| formula | space group | system | functional | remark | result | observed |
|---|---|---|---|---|---|---|
| chalcopyrite AgAlS2 | - | - | DFT-r2SCAN | - | ordinary refractive index 2.320; index of refraction for c-polarized light 2.243 | refractive index = 2.3 (chalcopyrite) |
| Ca2AgRuO6 | #146 | T/K = 300 | DFT-r2SCAN | - | cutoff frequency for 50% of the phonon heat transport in 100 nm grains 70 cm^-1; cutoff frequency for 90% of the phonon heat transport in 100 nm grains 170 cm^-1 | - |
| Sr2FePdO6 | #148 | - | r2SCAN+U | - | rms vibrational amplitude of oxygen in the c direction at 298 K 0.108 Å; root-mean-square displacement of oxygen perpendicular to the c axis at 298 K 0.099 Å | - |
| Bi2MgTe4 | R-3m | - | r2SCAN with spin–orbit coupling | The undoped crystal's own electrons and holes change the coefficient by 10 μV/K or more up to 10¹⁹ per cm³ at 600 K and up to 10²⁰ at 900 K, and the second set's often at heavier doping and lower temperature too. Those values, of which some even have their sign reversed, hang on the gap, and on giving electrons and holes the same relaxation time. r2SCAN usually makes a gap too narrow. HSE06 gives these bands a gap of 0.32 eV | a-axis electrical conductivity per relaxation time σ/τ of the undoped material at 300 K 0.013 ×10¹⁸ per Ω m s; a-axis electrical conductivity per relaxation time σ/τ of the undoped material at 600 K 0.34 ×10¹⁸ per Ω m s; a-axis electrical conductivity per relaxation time σ/τ of the undoped material at 900 K 1.3 ×10¹⁸ per Ω m s; intrinsic c-axis conductivity normalised by the relaxation time τ at 300 K 0.0029 ×10¹⁸ per Ω m s; intrinsic c-axis conductivity normalised by the relaxation time τ at 600 K 0.053 ×10¹⁸ per Ω m s; intrinsic c-axis conductivity normalised by the relaxation time τ at 900 K 0.18 ×10¹⁸ per Ω m s | - |
| ZnGa2Te2Se2 | #1 | - | r2SCAN+rVV10 and r2SCAN | signs depend on the cell's orientation | piezoelectric stress constant (e11) 0.06 C/m2; piezoelectric stress constant (e12) 0.01 C/m2; piezoelectric stress constant (e13) 0.01 C/m2; piezoelectric stress constant (e14) -0.04 C/m2; piezoelectric stress constant (e15) 0.04 C/m2; piezoelectric stress constant (e16) -0.01 C/m2 | - |
| Th2N2Te | #139 | - | DFT-r2SCAN | without LO-TO splitting | top zone-centre optical mode 537 cm^-1 | - |
| BiAsO4 | I41/a | - | DFT-r2SCAN | - | V/N 13 Å³/atom | volume = 12.58 Å³/atom (diffraction) |
| SnBrCl | #62 | - | r2SCAN+rVV10 | - | percentage lattice strain Δa/a at 1% volume dilatation 0.48; axial strain ε_b (%) at a volume strain of 1% 0.13; % change in c per 1% change in cell volume 0.40 | - |
| K2CaThSe4 | #10 | - | r2SCAN+rVV10 | - | Th rms displacement from equilibrium along a, ⟨u_a²⟩^(1/2), at 298 K 0.087 Å; u_rms(Th) along b at 298 K 0.078 Å; rms vibrational amplitude of thorium in the c direction at 298 K 0.094 Å; Se rms displacement from equilibrium along a, ⟨u_a²⟩^(1/2), at 298 K 0.101 Å; u_rms(Se) along b at 298 K 0.099 Å; rms vibrational amplitude of selenium in the c direction at 298 K 0.102 Å | - |
| stannite Cu2CdGeS4 | - | - | DFT-r2SCAN | - | S rms vibrational amplitude per axis at 0 K 5.0 pm; S rms vibrational amplitude per axis at 300 K 9.7 pm; Cu rms vibrational amplitude per axis at 0 K 5.4 pm; Cu rms vibrational amplitude per axis at 300 K 12.8 pm; Ge rms vibrational amplitude per axis at 0 K 4.1 pm; Ge rms vibrational amplitude per axis at 300 K 8.7 pm | - |
| cubic perovskite RbPbF3 | Pm-3m | electrons | HSE06 with spin–orbit coupling | - | peak τ-scaled power factor σS²/τ at 300 K 2.6 ×10¹⁰ W/(m K² s); peak τ-scaled power factor σS²/τ at 600 K 7.1 ×10¹⁰ W/(m K² s); peak τ-scaled power factor σS²/τ at 900 K 13 ×10¹⁰ W/(m K² s) | - |
| K2PdCl4 | #123 | - | r2SCAN with spin–orbit coupling | - | electrical conductivity per relaxation time σ/τ of the undoped material at 900 K 0.00064 ×10¹⁸ per Ω m s | - |